BaCdP4O12 (P21/c): theory against experiment

Volume. In the lab it is 13.77 Å³/atom (diffraction). Calculations give 13.97 Å³/atom with r²SCAN.